Simulation summary

Formula  Symmetry  Case  Functional  Volume [Å³ per atom]  observed
B2 USb  -  -  DFT-PBEsol  24.6  USb (Fm-3m): volume 29.45 Å³/atom (diffraction)
Hf₄VS₈Te₂  P3m1  -  rVV10  23.5  -
Zr₂Zn₃Al₃  Pmmm  -1.5% (100) biaxial strain  GAM  16.4  -
MgIr₂Sn₂  Pmmn  -  PET-MAD-S 1.6 (machine-learned potential)  18.8  -
B6As5Sb  Pm  -3% biaxial strain in the (100) plane  GFN1-xTB (tight binding)  13.0  -
GeZrO₃  P4mm  -  DFT-HSE06  14.0  -
C₁₄H₈S₂  P2₁/c  under 2 GPa  rVV10  9.7  -
stannite Cu₂CdSnSe₄  I4̄2m  -  DFT-PBEsol  24.1  volume 24.26 Å³/atom (diffraction)
InPt₅Pd₂  I4/mmm  -  DFT-PBEsol  15.3  -
PbTiSe₃  Pm3̄m  -  PET-MAD-S 1.6 (machine-learned potential)  24.8  -
Ta₄Co₃Ir₃Al₆  Fmm2  Fmm2 atomic arrangement with 50% mixed pairs  PET-OMat-S (machine-learned potential)  14.6  -
HfCr₃Al₂C₂  P3m1  -  r2SCAN+rVV10  12.1  -
Cu  Im3̄m  -  MACE-MPA-0 (machine-learned potential)  12.1  Cu (Fm-3m): volume 11.81 Å³/atom (diffraction)
HfRh₄Cu₂Si  P4/mmm  -  DFT-r2SCAN  13.6  -
TiPtTe₄  P2/m  -  rev-vdW-DF2  26.6  -
AsS  C2/c  under 4.5 GPa  rev-vdW-DF2  20.8  AsS (C2/c) at ambient pressure: volume 25.07 Å³/atom (diffraction)
Fe₃Au₈  C2/m  ferromagnetic (010) planes stacked antiferromagnetically  DFT-PBEsol  15.8  -
orthorhombic MgSiN₂  -  under 6 GPa  DFT-HSE06  10.2  -
Sn₂ZrPbO₆  P4mm  -  DFT-PBEsol  14.0  -
Hg₈SeTe₇  Pmm2  -  r2SCAN+D4+SOC  33.9  -
Sb₂Se₂Te  R3̄m  -2% uniaxial deformation along [0001]  rVV10  29.8  unstrained Sb2Se2Te (R3m): volume 28.79 Å³/atom (diffraction)
Si₅C₂Ge₃  R3m  -  PET-OMAD-S (machine-learned potential)  16.3  -
C₅H₁₁NO₅  Cc  under 2 GPa  r2SCAN+D3(BJ)  7.4  C5H11NO5 (Cc) at ambient pressure: volume 8.36 Å³/atom (122 K, diffraction)
rock salt NbC  -  -  HISS  10.9  volume 11.16 Å³/atom (diffraction)